PET-MAD-S 1.6 (machine-learned potential) run on PdPtGeSi [Pm], 1 + 1 superlattice finished: E_f = -0.52 eV atom⁻¹
DFT (PBE) run on Ba2NbO6Ti [P4/mmm, tetragonal] (remark: doubtful: it includes the strain energy of another functional's geometry) finished: E_f = -2.96 eV atom⁻¹
DFT (PBEsol) run on O4TiV [Cmmm, orthorhombic], m/n superlattice, m = 1, n = 1 finished: E_f = -2.77 eV atom⁻¹
DFT (PBEsol) run on Hf2OS [P-6m2, hexagonal] finished: E_f = -1.91 eV atom⁻¹
SCAN run on ZrSnSe2S2 [Cmm2], 4 + 4 superlattice (remark: doubtful: it includes the strain energy of another functional's geometry) finished: E_f = -0.87 eV atom⁻¹
MACE-MPA-0+D3(BJ) (machine-learned potential) run on orthorhombic S2Si finished: E_f = -0.75 eV atom⁻¹ [experiment: formation enthalpy -250 kJ/mol (298 K, thermochemical tables)]
DFT (PBEsol) run on ordered EuSe0.5Te0.5 [P4/mmm, tetragonal] finished: E_f = -1.85 eV atom⁻¹
rev-vdW-DF2 run on HfSnS3Se [P3m1] (remark: doubtful: it includes the strain energy of another functional's geometry) finished: E_f = -0.99 eV atom⁻¹
DFT (PBEsol) run on AlCaIn [P-4m2, tetragonal], m/n superlattice, m = 2, n = 2 finished: E_f = -0.35 eV atom⁻¹
DFT (r2SCAN) run on Si2TaY [Pmc2_1, orthorhombic] finished: E_f = -0.55 eV atom⁻¹
MACE-MPA-0 (machine-learned potential) run on Al2BiIn2P2Sb [Pm, monoclinic], m/n superlattice, m = 1, n = 1 finished: E_f = -0.10 eV atom⁻¹
SevenNet-0+D3(BJ) (machine-learned potential) run on ordered Al0.25In0.25Ga0.5Sb0.25As0.75 [R3m, rhombohedral], m/n superlattice, m = 2, n = 2 finished: E_f = -0.22 eV atom⁻¹
AM05 run on ordered W0.5Mo0.5Se2 [P-6m2, hexagonal] (remark: doubtful: it includes the strain energy of another functional's geometry) finished: E_f = -0.64 eV atom⁻¹
DFT (r2SCAN) run on Ru2SnZn [P4/mmm, tetragonal] finished: E_f = 0.01 eV atom⁻¹
PET-OMat-S (machine-learned potential) run on CoCuPt [Imm2, orthorhombic] finished: E_f = -0.04 eV atom⁻¹
MACE-MPA-0 (machine-learned potential) run on CHfNZr [P4/mmm, tetragonal] finished: E_f = -1.44 eV atom⁻¹
SevenNet-0 (machine-learned potential) run on BiCuMn2NiSb [P-4m2, tetragonal], m/n superlattice, m = 2, n = 2 finished: E_f = 0.04 eV atom⁻¹
BLYP run on Cd2MgZnO4 [P-4m2], 1 + 1 superlattice (remark: doubtful: it includes the strain energy of another functional's geometry) finished: E_f = -1.62 eV atom⁻¹
PET-OMat-S (machine-learned potential) run on Hf2NbNiSi4 [Pm, monoclinic] finished: E_f = -0.53 eV atom⁻¹
SCAN run on TiW2VC2 [Pm] (remark: doubtful: it includes the strain energy of another functional's geometry) finished: E_f = -0.37 eV atom⁻¹
revPBE run on RuPtNi2Si2Ge2 [Pm], 1 + 1 superlattice (remark: doubtful: it relaxed to a cell whose proportions differ from the given one's by over 8%) finished: E_f = -0.37 eV atom⁻¹
DFT (r2SCAN) run on Mo4TaW [Cmmm, orthorhombic], m/n superlattice, m = 1, n = 1 finished: E_f = -0.05 eV atom⁻¹
DFT-LDA run on CoFe2MnNi2Pd2 [Pmmm, orthorhombic], m/n superlattice, m = 1, n = 1 (remark: doubtful: it includes the strain energy of another functional's geometry) finished: E_f = 0.08 eV atom⁻¹
DFT (PBE) run on LaO3Y [P3m1, trigonal] finished: E_f = -3.47 eV atom⁻¹